r²SCAN gives the (301) surface of lautite (CuAsS) (Pnma) a surface energy γ of 0.44 J/m^2.
r²SCAN predicts that weberite Pb2Sb2O7 (Ima2, #46) has an atomic volume of 14.1 Å^3/atom. Experimentally, it has a volume of 13.93 Å³/atom (diffraction).
r²SCAN+rVV10 gives AgBi7Sb24Se48 (Cm, #8) a formation energy per atom of -0.29 eV/atom.
r²SCAN gives NbGa2 (I41/amd, #141) a shear modulus G of 66 GPa and a Young's modulus E of 170 GPa.
r²SCAN gives the (0001) surface of NaBiTe2 (R-3m) a surface energy γ of 0.34 J/m^2.
r²SCAN+rVV10 gives Cd31Be8NbTe40 (P1, #1) (remark: the magnetic order is undecided) a maximum magnetic moment on an individual atom of 1.83 μB, a saturation magnetization of 0.01 T and an energy change from FM to the most stable non-FM ordering of 0.0 meV per magnetic atom.
r²SCAN predicts that La2Pt4B (C2/m, #12) has an atomic volume of 18.9 Å^3/atom.
r²SCAN+rVV10 gives the (103) surface of CaNi2As2 (I4/mmm) (no spin) an electron work function of 4.09 eV.
r²SCAN+rVV10 predicts that a (201)-oriented surface of P (C2/m, #12) has a surface energy γ of 0.16 J/m^2.
r²SCAN gives Y3ScO6 (Ia-3) an atomic volume of 14.1 Å^3/atom.
r²SCAN+U gives Li4Mn3Ti2O10 (P-1) a density of 3.90 g cm⁻³ and an E_hull (compound itself excluded from the hull) of 49 meV atom⁻¹.
r²SCAN predicts that Mg2SbN3 (C2/m, #12) (NM calculation) has a formation energy per atom of -0.53 eV/atom.
vdW-DF-cx gives Bi3SeCl7 (P3m1) an atomic volume of 31.3 Å^3/atom.
r²SCAN predicts that a (110)-oriented surface of HfPdCuIn (F-43m, #216) has a surface energy γ of 1.61 J/m^2.
r²SCAN+rVV10 predicts that La4RuAg (F-43m) has a magnetic moment per atom of 0.00 μ_B/atom.
r²SCAN gives Zr4CoBi2 (I4/mcm) a calculated energy gap of 0.00 eV.
r²SCAN predicts that MgSb2O6 (Pbcn, #60) has a bulk modulus of 144 GPa.
r²SCAN gives the (021) surface of VAs (Cmcm) an electron work function of 4.84 eV.
r²SCAN gives Ca3GeSi2O9 (C2/c, #15) a bulk modulus of 84 GPa.
DD-r²SCANH with spin-orbit coupling predicts that In5As3S3 (Pmm2, #25) has a DD-r²SCANH Eg(min. direct) − Eg(fundamental) of 0.00 eV.
r²SCAN+rVV10 gives BiSb2 (P-3m1) a shear modulus G of 24 GPa and a Young's modulus E of 60 GPa.
r²SCAN gives a (010)-oriented surface of NaCu3O2 (Ibam, #72) (remark: may be polar) a surface energy γ of 1.71 J/m^2.
r²SCAN, against HSE06's band edges gives Ti on Ta's site in ferroelectric LiTaO3 (R3c) a donor level below the CBM of 4.22 eV, an acceptor ionization energy of 1.16 eV and a depth of the deepest CTL from the closest band edge of 1.16 eV.
r²SCAN gives Sc5HfN6 (C2/m) an atomic volume of 11.4 Å^3/atom.
r²SCAN predicts that a (110)-oriented surface of Zn3Ga2Ge3N8 (P-4, #81) has a surface energy γ of 1.95 J/m^2.
r²SCAN+U gives Ca12Fe4Al4Zr7GeSi4O48 (P1) an atomic volume of 12.2 Å^3/atom.
rev-vdW-DF2 predicts that RuW7S16 (Amm2, #38) has a magnetic moment per atom of 0.00 μ_B/atom.
DD-r²SCANH with spin-orbit coupling gives HfZr2Se6 (P-3m1, #164) a calculated energy gap of 0.96 eV.
r²SCAN predicts that Sc4In2O9 (P-3c1) has a magnetic moment per atom of 0.00 μ_B/atom.
r²SCAN predicts that Ni2GaS3 (Pnma, #62) has a formation energy per atom of -0.55 eV/atom.
r²SCAN+U predicts that orthorhombic perovskite CaZrO3 has a formation energy per atom of -3.68 eV/atom. When it is measured, the formation enthalpy is -1765.2 kJ/mol (298 K).
the study of adsorption in HSE06+D4 (starting from r²SCAN's structures) gives a (112)-oriented surface of beta-ThNi2P2 a ΔE_ads(COOH) at the HSE06-D4 level of -2.39 eV, an E_ads(COOH) − E_ads(HCOO) (HSE06+D4) of 0.86 eV and a ΔE_ads(HCOO) at the HSE06-D4 level of -3.25 eV.